First-principles data

According to r2SCAN meta-GGA, ScAsTe in P4/nmm has an electronic density of states N(EF) with SO coupling of 0.32 per eV per atom.
According to r2SCAN meta-GGA, ScHf2Ir4Zn in R-3m has an absolute value of the nuclear quadrupole coupling constant of hafnium of 128 MHz, a max. NQR freq. (Hf) of 27.4 MHz, an electric field gradient Vzz at Zn of 0.16 ×10²¹ V/m², a η of the EFG at Zn of 0.00, an absolute value of the nuclear quadrupole coupling constant of zinc of 0.463 MHz and a max. NQR freq. (Zn) of 0.139 MHz.
According to r2SCAN meta-GGA, LaAu4Al8Ge in I4/mmm has a La 5d electron count per atom (filled states) of 2.2, a centre of gravity of the occupied La 5d states with respect to the Fermi energy of -2.72 eV, a La 4f electron count per atom (filled states) of 0.2, a centre of gravity of the occupied La 4f states with respect to the Fermi energy of -1.86 eV, an Au 5d electron count per atom (filled states) of 9.5 and a centre of gravity of the occupied Au 5d states with respect to the Fermi energy of -6.28 eV.
At the r2SCAN+rVV10 level, NdTeO3Br in P4/nmm shows a volume of 17 Å³ per atom. As measured, it has a volume of 18.55 Å³/atom (293 K, diffraction).
According to HSE06 hybrid DFT, aluminum phosphate in P21 has a theoretical band-gap energy of 7.4 eV. As measured, AlPO4 (phase not stated) has an optical gap of 8.1 eV.
According to r2SCAN meta-GGA, Rh2SnP in Pmmn has a ρλ figure of merit along the worst transport axis of 20.5 ×10⁻¹⁶ Ω m².
At the r2SCAN meta-GGA level, Hg2GeO4 in Fddd shows an O 2p electron count per atom (filled states) of 5.1 and a normalized first moment of the occupied O 2p projected density of states about the VBM of -2.49 eV.
According to r2SCAN+U+rVV10 shifted to the HSE06 gap, Cs2LiMnCl6 in C2/m has a RI at 589 nm (vibration direction 11° from a) of 1.48, an index of refraction for b-polarized light (589 nm) of 1.77 and a refractive index (589 nm, 12° from c) of 1.90.
According to r2SCAN meta-GGA, Co2IrAl4 in R-3m has a plasma frequency of 3.39 eV, an rms Fermi velocity ⟨v_F²⟩^(1/2) of 3.16 ×10⁵ m/s, a ρ·λ of 15.9 ×10⁻¹⁶ Ω m², a minimum unscreened plasma frequency of 2.43 eV, an ωp,max of 3.79 eV and a ρ0λ along the best axis of 13.1 ×10⁻¹⁶ Ω m².
According to r2SCAN+rVV10, C26H38CuN4O8 in P1 has a C 2p electron count per atom (filled states) of 2.7, a normalized first moment of the occupied C 2p projected density of states about the VBM of -5.48 eV, an O 2p electron count per atom (filled states) of 4.7 and a normalized first moment of the occupied O 2p projected density of states about the VBM of -3.63 eV.
According to r2SCAN+rVV10, GeTeBr in C2/m has a mean Ge Bader volume of 20.7 Å³, a mean Te Bader volume of 36.3 Å³ and a mean Br Bader volume of 37.3 Å³.
At the r2SCAN meta-GGA level, sodalite-type Ca4Al6O12S in I-43m shows an electron density-of-states effective mass of 0.45 m_0, an effective density of states at the conduction band edge at 300 K of 7.5e+18 cm^-3, an energy separation to the next conduction band of 1.84 eV, a valence band DOS mass of 46 m_0, a valence band effective density of states Nv at 300 K of 7.9e+21 cm^-3 and an energy spacing of the two uppermost valence bands of 0.00 eV.
At the GW (G0W0 from r2SCAN) level, elpasolite Cs2KCrF6 shows a theoretical minimum vertical gap between the valence and conduction bands of 6.82 eV, a theoretical band gap in the presence of spin-orbit coupling of 6.79 eV, an absolute energy difference between the majority- and minority-spin VBMs of 3.33 eV, a separation of the spin-resolved conduction band edges Ec↑ and Ec↓ of 0.99 eV, a renormalisation factor Z at the valence-band maximum of 0.77 and a Z(CBM) of 0.78.
According to r2SCAN meta-GGA, SrMg6Ag6 in Immm has a volume of 21 Å³ per atom.
According to r2SCAN meta-GGA, In2Hf3S6 in C2/m has a real permittivity ε′ at 633 nm of 5.1 and an ε2 at 633 nm of 2.3.
According to r2SCAN meta-GGA, TiNb3Ir4 in P4/mmm has a density of states at the Fermi energy of 0.69 per eV per atom.
At the r2SCAN+U level, Sr8Mn3RuO16 in I4/mmm (remark: metallic, and in good metals electrons carry most of the heat) shows a Pugh ratio (K/G) of 1.74, a longitudinal sound velocity of 6.55 km s⁻¹, a shear wave velocity of 3.74 km s⁻¹, a vm of 4.15 km s⁻¹, a Debye temperature TD of 522 K and a theoretical minimum κL of 1.4 W/m·K.
At the r2SCAN+rVV10 level, BaSrMgRh in R3m shows a Bader partial charge averaged over Ba sites of 0.82 e, a Bader partial charge averaged over Sr sites of 0.94 e, a Bader partial charge averaged over Mg sites of 1.07 e and a Bader partial charge averaged over Rh sites of -2.83 e.
At the r2SCAN meta-GGA level, Ca6MgAg in I4/mmm shows a minimum Ca–Ag interatomic distance of 3.31 angstrom, a minimum Ca–Mg interatomic distance of 3.31 angstrom and a smallest calcium–calcium separation d_min of 3.79 angstrom.
At the r2SCAN+rVV10 level, Cs2InAs in Amm2 shows a mean Cs Bader volume of 43.0 Å³, a mean In Bader volume of 40.7 Å³ and a mean As Bader volume of 43.9 Å³.
According to r2SCAN meta-GGA, LaMg7Al5 in Imm2 has an ε2^inter(0.5 eV) of 127, an ε2^inter(0.75 eV) of 90, an ε2^inter(1 eV) of 59, an ε2^inter(1.25 eV) of 48, an ε2^inter(1.5 eV) of 42 and an ε2^inter(2 eV) of 23.
At the r2SCAN+rVV10 level, Ag2AuInBr6 in R3 shows an electron density-of-states effective mass of 0.28 m_0, an effective density of states at the conduction band edge at 300 K of 3.7e+18 cm^-3, an energy separation to the next conduction band of 1.59 eV, a hole eff. mass of 1.2 m_0, a valence band DOS mass of 3.3 m_0 and a valence band effective density of states Nv at 300 K of 1.5e+20 cm^-3.
At the r2SCAN+rVV10 level, Y8GaTe4Se3 in R-3m shows an electric field gradient Vzz at Ga of -0.08 ×10²¹ V/m², a η of the EFG at Ga of 0.00, an absolute value of the nuclear quadrupole coupling constant of gallium of 0.332 MHz, a max. NQR freq. (Ga) of 0.166 MHz, an electric field gradient Vzz at Se of 1.63 ×10²¹ V/m² and a η of the EFG at Se of 0.74.
According to r2SCAN+U, SrCoTeO5 in C2/c has an electron density-of-states effective mass of 0.48 m_0, an effective density of states at the conduction band edge at 300 K of 8.4e+18 cm^-3, a splitting between the lowest CB and the next like-spin CB of 1.16 eV, a hole eff. mass of 18 m_0, a valence band DOS mass of 14 m_0 and a valence band effective density of states Nv at 300 K of 1.3e+21 cm^-3.